Compound & Symmetry & Theory & Remark & Formation energy [eV per atom] & measured \\
\hline
V2Mo & I4/mmm & hybrid DFT (HSE06) & doubtful: it includes the strain energy of another functional's geometry & -0.1 & - \\
ordered In$_{0.5}$Ga$_{0.5}$P$_{0.25}$As$_{0.75}$ & Pmm2 & hybrid DFT (HSE06) & - & -0.4 & - \\
zinc silicon nitride & R3m & MS2 & doubtful: it includes the strain energy of another functional's geometry & -0.4 & - \\
YPdCdGe$_{2}$ & I-4m2 & MACE-MPA-0 (machine-learned potential) & - & -0.5 & - \\
Sr$_{2}$MgAu & R3m & r2SCAN+SOC & - & -0.4 & - \\
Na2Li2BaP2 & R-3m & DFT (LDA) & doubtful: it includes the strain energy of another functional's geometry & -0.7 & - \\
KCdSbI$_{5}$Br & P1 & PET-MAD-S 1.6+D3(BJ) (machine-learned potential) & - & -1.1 & - \\
Zr2Cd & P63/mmc & DFT (PBEsol) & - & 0.0 & - \\
Y$_{2}$Ni$_{3}$P$_{4}$ & P-4m2 & DFT (PBEsol) & - & -1.1 & - \\
Ag$_{2}$ZnPbS$_{4}$ & I-4 & DFT (r2SCAN) & - & -0.4 & - \\
Au8SnSi & P-42m & WC & - & 0.1 & - \\
PbCdS$_{2}$ & C2/m & r2SCAN+rVV10 & - & -0.8 & - \\
Ag$_{3}$B & P6$_{3}$22 & hybrid DFT (HSE06) & doubtful: it includes the strain energy of another functional's geometry & 0.6 & - \\
PtNi3Al4 & Cmmm & hybrid DFT (HSE06) & - & -0.8 & - \\
ordered Ga$_{0.75}$Al$_{0.25}$P$_{0.25}$Sb$_{0.75}$ & Amm2 & DFT (r2SCAN) & - & -0.2 & - \\
Mg$_{2}$CdPt$_{3}$Zn$_{2}$ & Immm & rev-vdW-DF2 & doubtful: it includes the strain energy of another functional's geometry & -0.6 & - \\
D019 trititanium aluminide & - & TM & doubtful: it includes the strain energy of another functional's geometry & -0.3 & formation enthalpy -96 kJ/mol \\
CsZnInBr$_{2}$Cl$_{4}$ & C2 & PET-OMat-S (machine-learned potential) & - & -1.4 & - \\
Cd$_{2}$HgSeTe$_{2}$ & Imm2 & revTPSS & doubtful: it includes the strain energy of another functional's geometry & -0.3 & - \\
Ti$_{2}$SO$_{2}$ & C2 & SevenNet-l3i5 (machine-learned potential) & - & -2.3 & - \\
TiCo$_{4}$Ga & F-43m & DFT (PBEsol) & - & -0.3 & - \\
WNiB & Cmcm & hybrid DFT (HSE06) & doubtful: it includes the strain energy of another functional's geometry & -0.3 & - \\
Ca$_{2}$CuNiGe$_{2}$ & P-4m2 & DFT (r2SCAN) & - & -0.5 & - \\
ordered Mg$_{0.2}$Zn$_{0.8}$S$_{0.6}$Se$_{0.4}$ & R3m & PET-OMAD-S (machine-learned potential) & - & -0.8 & - \\